Computed values

* LaAlO3 [Imma]: DFT-PBEsol mean atomic volume 10.8 Å³/atom; vs expt.: LaAlO3 (Pm-3m): volume 11.08 Å³/atom (diffraction)
* SbS2 [C2/m]: r2SCAN+D3(BJ) a-axis length 13.68 Å, b-axis lattice constant 3.923 Å, lattice parameter c 5.498 Å, crystal density 4.434 g/cm3, mean distance to the closest neighbouring atom 2.320 Å, β (conventional cell) 109.2 deg
* bismuth oxyfluoride [R-3m]: GLLB-SC theoretical smallest direct gap 5.656 eV; vs expt.: BiOF (matlockite (PbFCl) type, P4/nmm): band gap 3.6 eV
* GaAuLaCa [F-43m]: SCAN enthalpy of formation -0.81 eV per atom